Simulation summary

[PBEsol+DMFT] Mn₂Al₃Ga₃ (space group C222), -2.4% biaxial strain parallel to (001): calculated band gap = 0.00 eV
[SCAN] HfFe₆Ge₆ (space group P6/mmm): magnetization M = 1.03 μ_B/atom
[r²SCAN] Hf₄Fe₃Zn (space group P4/mmm): lattice parameter along the a axis = 3.140 Å, cell length c = 12.85 Å, density ρ = 12.41 g/cm3, avg. NN distance r_NN = 2.723 Å
[GGA-PBEsol] Lu₂BiO₂ (space group I4/mmm), 8 GPa: cell volume per atom = 17.1 Å³/atom
[r²SCAN+rVV10] Y₅Rh₂O₁₂ (space group C2/m), 16 GPa: DOS within ~0.4 eV of E_F = 0.222 states/eV per atom, spin polarisation in the vicinity of the Fermi level = -81.97 %, maximum site-projected spin moment = 0.753 μ_B
[r²SCAN] Ni₅Al₆ (space group Immm), -1% biaxial strain parallel to (001): distance from nickel to the furthest atom in its first coordination sphere = 2.852 Å, ε_⊥ (normal to the (001) plane) = 0.605 %
[r²SCAN] Hf₃NbRh₁₂ (space group Im3̄m), 8 GPa: lattice parameter along the a axis = 7.726 Å, density ρ = 13.42 g/cm3, avg. NN distance r_NN = 2.718 Å, smallest first-neighbour distance of rhodium = 2.714 Å, distance from rhodium to the furthest atom in its first coordination sphere = 2.748 Å, (V − V_0)/V_0 = -2.943 %
[r²SCAN] TiTaNb (space group P3m1): E_form = 0.03 eV per atom
[HSE] Ti₃Ga (space group Cmcm): cell volume per atom = 16.1 Å³/atom; vs expt.: Ti3Ga (P63/mmc): volume = 16.54 Å³/atom (diffraction)
[r²SCAN+D3(BJ)] Bi₃S₃O₂ (space group I4/mmm): lattice parameter along the a axis = 3.935 Å, cell length c = 42.39 Å, density ρ = 7.639 g/cm3, avg. NN distance r_NN = 2.402 Å; vs expt.: a = 3.967, c = 41.285 Å (diffraction)
[GGA-PBEsol] hexagonal Ge₂Bi₂Te₅ (space group P3̄m1), -2.4% biaxial strain parallel to (0001): electron effective mass m* = 0.16 m0
[CHGNet 0.3.0 (machine-learned potential)] Sc₆Ru₄FeCo (space group P4/mmm), +1% [100] uniaxial strain: cell volume per atom = 16.3 Å³/atom
[HSE] Zn₄TeSSe₂ (space group Cm) (remark: doubtful: it includes the strain energy of another functional's geometry): energy relative to the Pm ordering with 62% unlike pairs = -6.843 meV atom⁻¹
[HSE] MgI₂, 2D form: calculated minimum direct band gap = 5.048 eV
[HSE] IrPd₂NiSi₄ (space group Pm): calculated band gap = 0.00 eV
[rSCAN] thortveitite-type Mn₂As₂O₇, ferromagnetic configuration: magnetization M = 0.91 μ_B/atom
[r²SCAN] MnNi2 (space group C2/m), +0.75% uniaxial strain along [010]: DOS within ~0.4 eV of E_F = 1.003 states/eV per atom, maximum site-projected spin moment = 3.637 μ_B
[GGA-PBEsol] Sm6TaO12 (space group R-3): cell volume per atom = 14.0 Å³/atom
[PET-OMat-S (machine-learned potential)] Cd₅ZnS₂Te₄ (space group Cm): minimum optical phonon frequency ω_min at the Γ point (imaginary modes negative) = 27.55 cm-1
[HSE06+D3] Xe (space group Fm3̄m), 2 GPa: lattice parameter along the a axis = 5.810 Å, density ρ = 4.446 g/cm3, avg. NN distance r_NN = 4.108 Å, smallest first-neighbour distance of xenon = 4.108 Å, distance from xenon to the furthest atom in its first coordination sphere = 4.108 Å, (V − V_0)/V_0 = -32.25 %; vs expt.: Xe (fcc, Fm-3m) at ambient pressure: density = 3.66 g/cm³ (88 K); Xe (solid, Fm-3m) at ambient pressure: a = 6.25 Å (88 K)
[GGA-PBEsol] HfZr₇C₄P (space group R3m): stiffness matrix element C33 = 207.9 GPa, stiffness matrix element C44 = 70.75 GPa, Poisson's ratio (Hill) = 0.235, speed of sound (longitudinal, polycrystalline) = 6.169 km/s, transverse wave speed c_T in a polycrystalline solid = 3.630 km/s, Debye temperature derived from elastic moduli = 467.9 K
[GGA-PBEsol] Ru2GeSi (space group P21), +2.4% biaxial strain in the (010) plane: strain energy = 12.71 meV atom⁻¹, avg. in-plane stress (+ = tension) = 6.152 GPa
[MACE-MPA-0 (machine-learned potential)] Zr2InTe4 (space group P2/m): minimum optical phonon frequency ω_min at the Γ point (imaginary modes negative) = 32.07 cm-1
[PET-OMat-S (machine-learned potential)] AlIn₄Sb₃As₂ (space group R3m): minimum optical phonon frequency ω_min at the Γ point (imaginary modes negative) = 25.24 cm-1